Simulation summary

Formula	Symmetry	Case	Method	Remark	Result	experiment
SrHOCl	P6$_{3}$mc	(11$\bar{2}$0) slab, film thickness 4.1 Å	hybrid DFT (HSE06)	-	calculated VBM–CBM gap 5.7 eV	-
MoNb$_{3}$	Fm$\bar{3}$m	-	DFT (r2SCAN)	-	density of states within about 0.4 eV of the Fermi energy 1.078 states/eV per atom	-
GaInAg$_{2}$Sr	Imm2	Ga$_{i}^{×}$, supercell size: 25 atoms, reference: pure elements	PET-OMat-S (machine-learned potential)	-	defect formation energy 0.9 eV	-
TiZr$_{2}$S$_{6}$	C2/m	two-dimensional (2D) nanosheet, 2-layer stack	HSE06+D3	-	ionization energy 6.8 eV	-
TlNO2	P3121	(10-10) surface, 6.4 Å film	r2SCAN+rVV10	doubtful: it includes the strain energy of another functional's geometry	γ$_{surf}$ 0.2 J m-2	-
Na$_{2}$K$_{3}$I$_{5}$	Immm	(100) slab, film thickness 9.5 Å	DFT (r2SCAN)	-	γ$_{surf}$ 0.2 J m-2	-
AlPdSr$_{2}$	R3m	(11$\bar{2}$0) slab, film thickness 13.1 Å	DFT (r2SCAN)	-	density of states within about 0.2 eV of the Fermi energy 0.809 states/eV per atom	-
Ba6Ag5Ga	C2/m	In substituting for Ag (site 3 of 3), 1 in 10	r2SCAN+SOC	-	density of states within about 0.4 eV of the Fermi energy 0.738 states/eV per atom	-
Sr2PbSnO6	P21/c	(010) surface, 8.8 Å film	HISS	doubtful: it includes the strain energy of another functional's geometry	γ$_{surf}$ 1.2 J m-2	-
Ni$_{2}$Nb	Fd$\bar{3}$m	Hf$_{Nb}$, 1/8 substitution	OFR2	-	density of states within about 0.4 eV of the Fermi energy 1.156 states/eV per atom; spin polarisation near the Fermi level 4.77 %; maximum local spin moment 0.519 μB	-
Cu$_{3}$Ca	R$\bar{3}$m	Cd$_{Ca}$, 1/8 substitution	PET-OMAD-S (machine-learned potential)	-	substitutional energy 1.1 eV	-
TaHf$_{2}$S$_{5}$Te	P3m1	Hf$_{Ta}^{×}$, simulation box of 36 atoms	vdW-DF3-opt1	doubtful	density of states within about 0.4 eV of the Fermi energy 0.331 states/eV per atom	-
Heusler SnPd$_{2}$Er	-	-	DFT (r2SCAN)	-	density of states within about 0.2 eV of the Fermi energy 1.775 states/eV per atom; Fermi velocity averaged over the Fermi surface 1.610 10⁵ m/s; spin polarisation near the Fermi level -75.22 %; maximum local spin moment 2.864 μB	ordered moment = 5.7 μB (for Er, rare-earth Mössbauer spectroscopy)
ZrTiW2Si8	C222	neutral W vacancy, 24-atom cell, from the pure elements	AM05	doubtful: it includes the strain energy of another functional's geometry	defect formation energy 2.9 eV	-
SnMgO$_{2}$	Ama2	(010) slab, film thickness 9.3 Å	HISS	-	ionization energy 5.0 eV	-
GaIn$_{8}$Pt$_{3}$	Pm$\bar{3}$m	Ni$_{Pt}$, 1/6 substitution	DFT (r2SCAN)	-	cell length a 6.417 angstrom; doped-site bond distance d$_{avg}$, averaged over the 8 nearest neighbours 2.689 angstrom; volumetric strain based on volume per atom -1.263 %	-
ScZrSe	P4/nmm	-	PET-OMat-S (machine-learned potential)	-	bulk modulus B$_{0}$ 76 GPa	-
hafnium germanate	Cmmm	(010) slab, film thickness 9.9 Å	HSE06@PBE	-	calculated minimum vertical band gap 2.807 eV	-
InNaSi$_{2}$O$_{6}$ pyroxene	-	B$_{Si}$, 1/8 substitution	HSE12s	doubtful	calculated largest energy gap near the Fermi level 3.465 eV	-
Y2RhNiAl	Imm2	(100) surface, 6.2 Å film	DFT (PBEsol)	-	γ$_{surf}$ 1.5 J m-2	-
Cu$_{4}$P$_{3}$Se$_{4}$	P$\bar{1}$	-	hybrid DFT (HSE06)	-	calculated largest energy gap near the Fermi level 1.687 eV; calculated HOMO-LUMO energy gap ΔE$_{HL}$ 1.687 eV	-
Zr$_{2}$HfC$_{3}$	I4/mmm	O$_{C}$ (next to 4 Hf and 2 Zr), 1/15 substitution	SevenNet-0 (machine-learned potential)	-	substitutional energy -4.3 eV	-
InSbSSe$_{2}$	P3m1	two-dimensional (2D) nanosheet, 2-layer stack	r2SCAN+D3(BJ)	doubtful	electron affinity 4.3 eV	-
Al$_{3}$TiZr$_{2}$	P6$_{3}$/mmc	(10$\bar{1}$0) slab, film thickness 4.7 Å	hybrid DFT (HSE06)	-	density of states within about 0.2 eV of the Fermi energy 0.962 states/eV per atom	-
Fe5WSi4	P4/mmm	(110) surface, 3.8 Å film	DFT (PBEsol)	-	maximum local spin moment 2.163 μB	-
PtPdFe$_{2}$Ti$_{4}$Sb$_{4}$	I$\bar{4}$	-	hybrid DFT (HSE06)	-	crystal density 8.456 g/cm^3; average nearest-neighbor distance 2.552 angstrom; cell length a 6.011 angstrom; c-axis length 11.87 angstrom; mean bond length at the Pt site for 8-fold coordination 2.652 angstrom; mean bond length at the Pd site for 8-fold coordination 2.647 angstrom	-
VZrSe$_{4}$	P2$_{1}$	-	optB88-vdW	doubtful: it includes the strain energy of another functional's geometry	ΔE$_{f}$ -0.9 eV atom⁻¹	-
Pd13Al9	P-3m1	-	SOGGA	-	density of states within about 0.4 eV of the Fermi energy 0.318 states/eV per atom	-
magnesium orthovanadate	Cmce	Sn$_{V}$, 1/4 substitution	BEEF-vdW	doubtful: it includes the strain energy of another functional's geometry	substitutional energy 5.6 eV	-
Ba2AuGa3Al4	P-4m2	Sr substituting for Ba, 1 in 8	r2SCAN+rVV10+SOC	-	density of states within about 0.4 eV of the Fermi energy 0.317 states/eV per atom	-
zinc polonide	F$\bar{4}$3m	-	DFT (r2SCAN)	-	cell length a 6.324 angstrom	a = 6.309 Å (sphalerite, 298 K)
BaCaGeS4	P21/m	-	RS-DDH+SOC	-	calculated largest energy gap near the Fermi level 4.009 eV; calculated HOMO-LUMO energy gap ΔE$_{HL}$ 4.009 eV	-